Simulation summary

## ISbTe [C2/m, monoclinic]
r2SCAN+rVV10 results
remark: without LO-TO splitting
maximum zone-center phonon frequency (no LO-TO splitting): 178 1/cm

## Al2LaSi2 [P-3m1, trigonal]
r2SCAN results
net magnetization: 0.00 μ_B/atom

## BO2Rb [R-3c, rhombohedral]
DD-r2SCANH with spin-orbit coupling results
smallest vertical gap relative to the band gap E_g, both from DD-r2SCANH: 0.00 eV

## MgS3Th [Cmcm, orthorhombic]
a calculation of effective masses (r2SCAN on HSE06's structure, without spin-orbit coupling) results
hole effective mass in the lightest direction: 0.25 m_e
hole effective mass in the heaviest direction: 1.33 m_e
VB1–VB2 splitting at the VBM: 0.64 eV
minimum energy separation to the next conduction band for states near the CBM: 0.46 eV
minimum VB1–VB2 splitting over states near the VBM: 0.56 eV

## AsSbZn [Pna21, orthorhombic]
HSE06 results
theoretical minimum direct energy gap: 1.30 eV

## Ba2O10Ta3Tl [P4/mmm, tetragonal]
r2SCAN results
remark: or more
electron effective mass in the heaviest direction: 50 m_e

## Pt4SbTe3 [Pm]
r2SCAN+rVV10 results
net magnetization: 0.00 μ_B/atom

## AsCuMg [P4/nmm, tetragonal]
HSE06 results
volume: 16.6 Å3/atom
lab value: volume = 16.31 Å³/atom (diffraction)

## GaSnYb [P63/mmc, hexagonal]
BEEF-vdW results
E_f: -0.46 eV/atom

## YBeBr [P-3m1]
isotropic Eliashberg theory in PBEsol results
isotropic Eliashberg T_c: 3.5 K

## F5KSn2 [I4/mmm, tetragonal]
HSE06 results
theoretical minimum direct energy gap: 4.36 eV

## F3FrMg [Pm-3m, cubic]
r2SCAN results
remark: without LO-TO splitting
maximum zone-center phonon frequency (no LO-TO splitting): 284 1/cm